Simulation summary

Q: What does DFT (PBE) give for orthorhombic CoCs2S2 (space group Ibam, orthorhombic)?
A: The V/N is 32.5 A^3/atom.

Q: What does PBE+D3(BJ) give for orthorhombic BaCO3 (space group Pnma, orthorhombic)?
A: The V/N is 15.8 A^3/atom.
Experiment gives it a volume of 15.19 Å³/atom (diffraction).

Q: What does DFT (r2SCAN) give for monoclinic Zn4Mg2S3Te3 (space group Cm, monoclinic)?
A: The V/N is 25.2 A^3/atom.

Q: What does DFT (LDA) give for orthorhombic ordered Zr0.5Ti0.5O2 (space group Cmmm, orthorhombic)?
A: The V/N is 11.3 A^3/atom.

Task: estimate the PET-OMat-S (machine-learned potential) result for orthorhombic ordered Pb3Cd0.5Hg0.5SeTe3 (space group Imm2, orthorhombic).
Answer: V/N 34.8 A^3/atom

Task: estimate the PBEsol+D3 result for cubic AgKCsSbCl6 (space group F-43m, cubic).
Answer: V/N 28.3 A^3/atom

Q: What does PET-OMat-S (machine-learned potential) give for NiCu5 (space group C2/m)?
A: The V/N is 11.6 A^3/atom.

Q: What does DFT (PBE) give for wurtzite HgSe?
A: The V/N is 30.9 A^3/atom.
Experimentally, HgSe (F-43m) has a volume of 28.15 Å³/atom (diffraction).

Q: What does DFT (r2SCAN) give for Cr2FeCoO6 (space group R3)?
A: The V/N is 9.5 A^3/atom.

Task: estimate the EAM (force field) result for rhombohedral Mo (space group R-3m, rhombohedral).
Answer: V/N 15.6 A^3/atom
In experiments on Mo (Im-3m), the volume is 15.59 Å³/atom (diffraction).

Q: What does r2SCAN+D3(BJ) give for B1 InN?
A: The V/N is 12.5 A^3/atom.
In experiments on InN (P63mc), the volume is 15.39 Å³/atom (diffraction).

Task: estimate the DFT (LDA) result for MgCdZnS3 (space group C2221).
Answer: V/N 21.3 A^3/atom

Q: What does PET-OMat-S (machine-learned potential) give for tetragonal Pd2Pt (space group I4/mmm, tetragonal)?
A: The V/N is 15.4 A^3/atom.

Task: estimate the DFT (PBE) result for rhombohedral ordered Na0.5Li0.5Ta0.5Nb0.5O3 (space group R3, rhombohedral).
Answer: V/N 12.5 A^3/atom

Q: What does DFT (PBEsol) give for hexagonal Zn6La2Ge3 (space group P-62m, hexagonal)?
A: The V/N is 18.6 A^3/atom.
Measurements on it find a volume of 19.41 Å³/atom (diffraction).

Q: What does PET-MAD-S 1.6 (machine-learned potential) give for orthorhombic BiPO4 (space group Cmcm, orthorhombic)?
A: The V/N is 13.4 A^3/atom.
In the lab, BiPO4 (P21/m) shows a volume of 13.44 Å³/atom (diffraction).